First-principles data

Sc2AlN3 (space group P4/mmm)
functional: PBEsol
B0: 219 GPa

monoclinic TaNb5P6 (space group Cm)
functional: PET-MAD-S 1.6 (machine-learned potential)
B0: 169 GPa

Ge5SiN8 (space group R-3m)
functional: PET-MAD-S 1.6+D3(BJ) (machine-learned potential)
B0: 252 GPa

trigonal MgSnN2 (space group P3m1)
functional: PBEsol
B0: 123 GPa

wurtzite AlP (space group P63mc)
functional: PBEsol
B0: 87 GPa
experimental value: AlP (F-43m): bulk modulus 95 GPa

rhombohedral MnZrO3 (space group R3c)
functional: MACE-MPA-0 (machine-learned potential)
remark: not the ground state
B0: 162 GPa

cubic LaIn3 (space group Pm-3m)
functional: MACE-MPA-0 (machine-learned potential)
B0: 48 GPa

orthorhombic Cu2FeSn (space group Amm2)
functional: SevenNet-0 (machine-learned potential)
B0: 120 GPa

tetragonal BaCa2PbS (space group P4/mmm)
functional: MACE-MPA-0 (machine-learned potential)
B0: 26 GPa

hexagonal LiLa2ZnGa2 (space group P-6m2)
functional: MACE-MPA-0 (machine-learned potential)
remark: doubtful: it relaxed to a cell whose proportions differ from the given one's by over 8%
B0: 44 GPa

Sc3BBi (space group Pm-3m)
functional: PET-OMat-S (machine-learned potential)
B0: 78 GPa

MoSi3C4 (space group P3m1)
functional: PBEsol
B0: 221 GPa

orthorhombic HfW3S4O4 (space group Cmmm)
functional: MACE-MPA-0 (machine-learned potential)
remark: doubtful: it relaxed to a cell whose proportions differ from the given one's by over 8%
B0: 98 GPa

cubic ordered Sn0.125Ge0.875 (space group P-43m), in the unit cell of SnSi7
functional: PBE
B0: 101 GPa

trigonal Cd3H4O5 (space group P-3m1)
functional: PBEsol+D3
B0: 80 GPa

monoclinic MoCr3O8 (space group P2/m)
functional: PET-OMat-S (machine-learned potential)
B0: 190 GPa

cubic Pb2SnTiO6 (space group Fm-3m)
functional: PBE
B0: 152 GPa

cubic LuIn3 (space group Pm-3m)
functional: r²SCAN+D3(BJ)
B0: 65 GPa

rhombohedral NaMoSO (space group R3m)
functional: PBEsol
B0: 102 GPa

monoclinic PdCu4Al4Sn (space group Cm)
functional: PET-OMat-S (machine-learned potential)
B0: 104 GPa

rock-salt ScN
functional: CHGNet 0.3.0 (machine-learned potential)
B0: 171 GPa
experimental value: bulk modulus 221 GPa (powder, synchrotron XRD in a diamond anvil cell to 53.9 GPa)

tetragonal Ga4PAs2Sb (space group I-42m)
functional: PET-OMAD-S (machine-learned potential)
B0: 63 GPa

trigonal YSc2N3 (space group P-3m1)
functional: PBE
B0: 181 GPa

cubic CoSi (space group P2_13), in the unit cell of RhSi
functional: r²SCAN
B0: 11 GPa
experimental value: unstrained CoSi (P213): bulk modulus 207 GPa